## CuIn3Sb2Te2 (space group P-4m2)
HSE06 results
calculated smallest direct band-gap energy E_g,dir: 0.51 eV
calculated density: 5.73 g/cm^3
E_hull (compound itself excluded from the hull): 9 meV/atom

## LiMgZr (space group P4/nmm)
r2SCAN results
v_F (rms): 4.91 10⁵ m/s
ω_p,a: 4.22 eV
unscreened plasma frequency along b: 4.22 eV
plasma frequency along the c axis: 2.78 eV

## Ti4CuO2 (space group Cmcm)
r2SCAN results
r2SCAN resistivity of a square wire of width 8 nm at 300 K, including any spin-orbit correction: 65.1 μΩ·cm
electron Drude lifetime τ_D at T = 300 K from r2SCAN, with spin–orbit correction if any: 7.0 fs
phonon contribution to the resistivity at 77 K from Ziman's formula with the r2SCAN functional and any spin-orbit coupling (SOC) correction: 9.35 μΩ·cm
plasma energy ħω_p (r2SCAN): 3.07 eV
r2SCAN phonon-limited temperature coefficient of resistivity α at 300 K with any correction for spin-orbit coupling: 0.389 % per K
maximum-to-minimum directional resistivity ratio from r2SCAN with any spin-orbit coupling correction: 1.66

## LuNi5 (space group P6/mmm), (11-22) surface
r2SCAN results
work function Φ: 4.16 eV

## LiGe3SbTe5 (space group R3m)
r2SCAN+rVV10 results
G: 21 GPa
Young's modulus (Y): 53 GPa

## CaMg3Zn (space group P2_1/m), (001) face
r2SCAN results
surface energy: 0.71 J/m²

## GdTa7O19 (space group P-6c2)
r2SCAN results
incompressibility: 202 GPa

## NaMgScMoO6 (space group P2_1)
HSE06 results
calculated band-gap energy: 4.16 eV

## Be2Si2As3P (space group C2)
a thermal average over PBEsol's bands (fitted to HSE06's, with spin-orbit coupling) results
HSE06 hole conductivity mass m*_cond: 0.417 mₑ

## BiIn2Se3 (space group Immm)
Meep, on r2SCAN+rVV10 results
extinction ratio of the wire-grid polariser at a wavelength of 193 nm: 10.1 dB
WGP transmission T (λ = 193 nm): 23 %

## wurtzite GaAs (space group P6_3mc), (10-10) face
r2SCAN results
surface energy: 0.61 J/m²
expt.: GaAs (F-43m): surface energy = 0.87 J/m² ((110) face, fracture energy, fracture experiments)

## SrCuSF (space group P4/nmm)
HSE06 results
ΔH_f: -2.25 eV atom⁻¹

## sulvanite-type Cu3NbTe4
r2SCAN+rVV10 results
remark: without LO-TO splitting
maximum zone-center phonon frequency (no LO-TO splitting): 264 1/cm

## SiTeS (space group P2_1/c)
HSE06 results
calculated smallest direct band-gap energy E_g,dir: 2.75 eV
bandgap calculated with spin–orbit coupling (SOC): 2.64 eV

## BaZn(CO3)F2 (space group P63/m)
HSE06 results
calculated smallest direct band-gap energy E_g,dir: 7.21 eV

## CrGeSe3 (space group R-3)
r2SCAN+rVV10 results
remark: the magnetic order is undecided
magnetic moment per atom: 0.60 Bohr magnetons per atom

## HfBeBi (space group Cmcm)
r2SCAN+rVV10 results
G: 31 GPa
Young's modulus (Y): 77 GPa

## Y3Ru2Ga9 (space group Immm), (123) surface
r2SCAN results
surface energy: 1.33 J/m²

## La3InTe6 (space group P2_1/m)
r2SCAN results
electronic contribution to the dielectric constant: 11.15

## hexagonal Li2O2 (space group P6_3/mmc)
PBE0 results
calculated band-gap energy: 5.46 eV
expt.: optical gap = 3.0 eV (powder, 295 K, UV/Vis diffuse reflectance)

## Dy3GaTe2 (space group Immm)
r2SCAN results
remark: 4f levels left out
calculated band-gap energy: 0.00 eV

## BaZn2Sn2 (space group P4/nmm)
r2SCAN results
ΔH_f: -0.47 eV atom⁻¹

## NaCu4S4 (space group P-3m1)
anisotropic Eliashberg theory in r2SCAN results
r2SCAN superconducting critical temperature from the anisotropic Eliashberg equations with any spin–orbit coupling (SOC) correction applied: 0.0 K

## Ce3ZrO8 (space group P4/mmm), (100) face
r2SCAN results
surface energy: 0.98 J/m²